Simulation summary

formula	symmetry	case	measured	functional	remark	result
Ge1 O6 S2	P21/c	-	-	RPBE	doubtful: it includes the strain energy of another functional's geometry	formation energy -1.0 eV/atom
Cu	Fm-3m	-	-	PBE	-	density of states within about 0.4 eV of the Fermi level 0.281 states/eV per atom
Al1 Cu1 Pt2	P4/mmm	Ge at the Al position (Ge_Al), 1 in 8	-	LDA	-	density of states within about 0.4 eV of the Fermi level 0.205 states/eV per atom
Mn1 P2 S6 Sn1	C2	nanosheet, 1 layer	-	rev-vdW-DF2	-	magnetic moment 0.5 μB/atom
ordered MoS1.5Te0.25Se0.25	Cm	neutral vacancy on the Mo sublattice (V_Mo) (site 4 of 4), 24-atom cell, from the pure elements	-	r2SCAN+D3(BJ)	-	formation energy 5.1 eV
wurtzite ZnSe	P63mc	(10-10) surface, 7.0 Å film	bulk ZnSe (wurtzite, P63mc): band gap 2.8 eV	LDA	-	calculated smallest direct gap 1.945 eV
4H-SnS2	P63mc	O at the S position (O_S) (site 2 of 2), 1 in 16	-	PBE+D3(BJ)	-	lattice constant a 3.637 Å; lattice constant c 11.64 Å; mean distance from the doped site to its 3 nearest neighbours 2.205 Å; change in volume per atom -1.557 %
ordered CdS0.25Se0.25Te0.5	Pmm2	-	-	LAK	-	hole mass (harmonic mean over directions) 0.271 m_e
BaSrZn2O2S2	Amm2	(010) surface, 3.9 Å film	-	HSEsol	-	electron affinity 2.0 eV
orthorhombic CaCl2	Pnnm	Se at the Cl position (Se_Cl), 1 in 16	-	PBEsol	-	net spin moment of the cell 1 μB; largest spin moment on one atom 0.507 μB
delta′-Ti2N	-	neutral vacancy on the Ti sublattice (V_Ti), 30-atom cell, Ti-rich	-	PET-MAD-S 1.6 (machine-learned potential)	-	formation energy 3.7 eV
Sn	Ia-3	-	Sn (I41/amd): volume 27.05 Å³/atom (diffraction)	PBEsol	-	volume 31 Å³/atom